At the r²SCAN level, BaTa4O11 (P6322) shows a ΔH_f of -3.19 eV/atom. At the r2SCAN+rVV10 level, La3CdO (No. 74) shows a bulk modulus K of 68 GPa. At the r²SCAN level, Fe3Rh (No. 225) shows a modulus of rigidity (G) of 87 GPa and an E of 229 GPa. At the RPBE level, the (110) surface of Na2Bi (No. 71) (remark: relaxed again to a volume 9% larger than its try's) shows a ΔE_H (RPBE) of 0.22 eV, a ΔE_CH3* (RPBE) of 1.14 eV and a relative adsorption energy E_ad(H) − E_ad(CH3) at the RPBE level of -0.92 eV. According to RPBE, Hf3ZrN2 (No. 12) has a ΔE_H (RPBE) of -1.28 eV, a ΔE_N (RPBE) of -2.75 eV and a DFT-RPBE ΔΔE_ads(H − N) of 1.464 eV. At the r²SCAN level, the (510) surface of Fe7Ga3 (C2/m) shows a surface energy σ of 1.79 J/m2. At the r²SCAN level, the (310) surface of AuSi (No. 63) shows an E_vac − E_F of 4.63 eV. At the r²SCAN level, the (101) surface of HgZnO2 (No. 15) shows an E_ad (intact H2, r2SCAN) of -0.08 eV. At the r²SCAN level, BaCr2As2 (No. 139) shows an elongation of the Wulff shape of 1, a flatness of the Wulff construction of 1.41, an area-weighted mean surface energy from the Wulff construction of 0.78 J/m2, an E_form (5 nm NP) of -0.597 eV/atom, a Wulff shape sphericity Ψ of 0.90 and a relative area of the {001} form in the equilibrium morphology of 8.9 %. At the r2SCANh level, Cd7GeSi8As4P12 (P1) (no spin) shows a volume per atom of 21.8 Å³ per atom. At the r2SCAN+rVV10 level, Ca2SnO4 (Pbam) shows a volume per atom of 12.9 Å³ per atom. In the lab, it shows a volume of 13.02 Å³/atom (diffraction). At the r²SCAN level, Ir16Si15As (No. 8) shows a modulus of rigidity (G) of 89 GPa and an E of 235 GPa.